DFT results

rVV10 gives a sheet of Bi2Al2As3Br3 a lattice constant a of 3.979 Å, a lattice constant b of 7.001 Å, a mean distance to the nearest neighbour of 2.534 Å and a height between the outermost atoms of 8.109 Å.

DFT-HSE06 gives a sheet of Cs2S an electron affinity of 0.77 eV.

DFT-r2SCAN predicts that sodium bismuth fluoride (NaBiF4) (R-3m) (remark: doubtful) has a lattice constant c of 18.67 Å.

MS2 gives wurtzite boron phosphide a shear modulus (Hill average) of 176.3 GPa, a Young's modulus (Hill average) of 396.7 GPa, an elastic constant C11 of 435.6 GPa, an elastic constant C12 of 62.04 GPa and an elastic constant C13 of 26.45 GPa. In experiments on BP (F-43m), the shear modulus is 157 GPa (polycrystal, derived from nanoindentation modulus and X-ray bulk modulus) and the Young's modulus is 324 GPa.